First-principles data

crystal  space group  system  theory  remark  result  experiment
CePt4In  F-43m, no. 216  biaxial ε_∥ = +2%, (001) plane  hybrid DFT (HSE06)  -  calculated electronic band gap 0.00 eV  unstrained CePt4In (cubic, F-43m): band gap = 0 eV (a metal, no gap)
Ca2AgPt3  R-3m  -  hybrid DFT (HSE06)  -  V/N 19.4 Å³ per atom  -
MnFe2Pt2Pd5  P4/mmm, no. 123  -  MACE-MPA-0 (machine-learned potential)  -  VRH shear modulus G 67.87 GPa; Hill Young's modulus E_H 181.1 GPa; single-crystal elastic constant C11 298.5 GPa; single-crystal elastic constant C12 86.36 GPa; single-crystal elastic constant C13 157.2 GPa; single-crystal elastic constant C33 241.3 GPa  -
Ta2Nb2VC5  R3m, no. 160  +1.5% biaxial (0001) strain at constant perpendicular cell length  DFT (r2SCAN)  -  nearest-neighbor distance averaged over all atoms 2.213 Å; minimum first-shell coordination distance d_min of Nb 2.219 Å; maximum first-shell bond length around niobium 2.284 Å  -
Nb3Pd4Si4  Immm  -  DFT (r2SCAN)  -  N(E) within ~0.4 eV of E_F 0.533 states/eV per atom  -
TaNi7  Fm-3m, no. 225  -  MACE-MPA-0 (machine-learned potential)  -  frequency of the lowest Γ-point optical mode (negative values denote imaginary frequencies) 73.75 cm⁻¹  -
ScAlN2  C2/m  on the lattice of GaAlN2  DFT (r2SCAN)  -  CBM effective mass 0.33 mₑ  -
Nb3Pt5  P4/mmm  -  PET-OMat-S (machine-learned potential)  -  VRH shear modulus G 94.48 GPa; Hill Young's modulus E_H 247.3 GPa; single-crystal elastic constant C11 385.4 GPa; single-crystal elastic constant C12 86.87 GPa; single-crystal elastic constant C13 161.5 GPa; single-crystal elastic constant C33 353.9 GPa  -
WC  P63/mmc, no. 194  -  hybrid DFT (HSE06)  -  V/N 10.4 Å³ per atom  WC (P-6m2): volume = 10.38 Å³/atom (300 K, diffraction)
LiNiC2O6  R-3, no. 148  -  DFT (r2SCAN)  -  enthalpy of formation -1.51 eV per atom  -
Mo4Cu3  Fmmm, no. 69  -  EAM (force field)  doubtful: it relaxed to a cell whose proportions differ from the given one's by over 8%  V/N 14.8 Å³ per atom  -
BaLaNSe  Pca21, no. 29  -  MACE-MPA-0 (machine-learned potential)  -  B_0 42 GPa  -
Cs2HgF6  Fm-3m, no. 225  -  DFT (LDA)  -  enthalpy of formation -1.98 eV per atom  -
rock-salt CdO  -  biaxial ε_∥ = +2%, (110) plane  r2SCAN-L  -  V/N 13.6 Å³ per atom  unstrained CdO (Fm-3m): volume = 12.94 Å³/atom (diffraction)
Li4IrO4  I4/m, no. 87  -  BEEF-vdW  not the ground state  net magnetization 0.33 Bohr magnetons per atom  -
Li2MoF6  P312, no. 149  biaxial ε_∥ = -1%, (0001) plane  DFT (PBEsol)  -  V/N 11.0 Å³ per atom  unstrained Li2MoF6 (P42/mnm): volume = 11.21 Å³/atom (diffraction)